Computed values

With r²SCAN, we obtain for rhombohedral Co3Ge2S2 in No. 166 a net moment of 0.14 μB per atom. With PBEsol, we obtain for cubic CrCu7 in No. 225 (remark: without LO-TO splitting) a top optical phonon of 286 cm⁻¹. With HSE06, we obtain for tetragonal LaCrRh6 in No. 123 a density of states within about 0.2 eV of the Fermi level of 0.638 states/eV per atom, a shear modulus (Hill average) of 88.15 GPa, a Young's modulus (Hill average) of 229.5 GPa, an elastic constant C11 of 315.4 GPa, an elastic constant C12 of 157.4 GPa and an elastic constant C13 of 135.6 GPa. Calculations on trigonal Ti2SiCrC4 in No. 156 with HSE06 (remark: without LO-TO splitting) yield a top optical phonon of 776 cm⁻¹. Calculations on NiPSiO in Pmc21 with r²SCAN yield a volume of 14.4 Å³ per atom. Calculations on CoRuSb2 in P21/m with PET-OMat-S (machine-learned potential) (remark: without LO-TO splitting) yield a top optical phonon of 237 cm⁻¹. With HSE06+D3, we obtain for monoclinic benzene (C6H6) in P21/c a volume of 9.5 Å³ per atom. Experiment gives it a volume of 8.31 Å³/atom (120 K, diffraction). With PBEsol, we obtain for orthorhombic Ta3N5 (ε_biax = +0.5% in the (100) plane) a mean electron mass of 0.39 electron masses. With PBEsol, we obtain for hexagonal UPt4B in No. 191 a net moment of 0.35 μB per atom. Calculations on tetragonal Hf4Fe3Zn in No. 123 with HSE06 yield a volume of 16.0 Å³ per atom. Calculations on rhombohedral Pb3Sn2SSe4 in No. 160 (ε_biax = -1.5% in the (0001) plane) with r²SCAN yield an energy relative to the unstrained cell of 3.223 meV/atom and a mean in-plane stress, positive in tension of -1.208 GPa. Calculations on tetragonal PbS in No. 139 with rev-vdW-DF2 yield a theoretical band gap of 0.42 eV. Measurements on PbS (phase not stated) find a band gap of 0.41 eV (bulk value). Calculations on Li2Ta2SeO3 in P3m1 with RPA@r2SCAN (remark: doubtful: it includes the strain energy of another functional's geometry) yield an energy of formation of -1.98 eV per atom. Calculations on orthorhombic MnFe8Pt2Pd in No. 38 with r²SCAN (remark: not the ground state) yield a longest distance from Fe to its first shell of neighbours of 2.725 Å. Calculations on NbMn8Co3 in P3m1 with vdW-DF-C09 yield a net moment of 0.28 μB per atom. Calculations on orthorhombic CoGa2O6 in No. 58 (alternating spin-up and spin-down (001) planes) with r²SCAN yield a volume of 10.2 Å³ per atom. With MACE-MPA-0 (machine-learned potential), we obtain for trigonal WHf2S4Se2 in No. 156 (remark: doubtful: it includes the strain energy of another functional's geometry) an energy of formation of -1.08 eV per atom. Calculations on Fe2Hf3Si4 in C2/m with r²SCAN yield a theoretical band gap of 0.00 eV. With vdW-DF2, we obtain for orthorhombic MgTiCdGa in No. 47 ((010) plane strained biaxially by -1.5%, remaining dimensions unchanged) a reflectance at 589 nm of 51.26 %, a refractive index at 589 nm of 3.833, an extinction coefficient at 589 nm of 2.846, a refractive index at 193 nm of 0.417 and an extinction coefficient at 193 nm of 2.190. With PBEsol, we obtain for TlAuSe in Cmcm a mean electron mass of 0.21 electron masses. With r²SCAN, we obtain for Sr2Zn4GeSi3 in P-4m2 (+2% biaxial strain in the (001) plane) a volume of 20.0 Å³ per atom. Calculations on monoclinic SrSe4 in No. 15 with PBEsol yield a volume of 25.4 Å³ per atom. Calculations on orthorhombic Ag2PbTe3 in No. 36 with SevenNet-0 (machine-learned potential) yield a shear modulus (Hill average) of 3.14 GPa, a Young's modulus (Hill average) of 9.12 GPa, a Poisson's ratio (Hill average) of 0.451, a longitudinal speed of sound in a polycrystal of 2.395 km/s, a transverse speed of sound in a polycrystal of 0.717 km/s and an elastic Debye temperature of 73.34 K. With HSE06, we obtain for triclinic Cs2AlInC4O12 in No. 2 a volume of 14.3 Å³ per atom.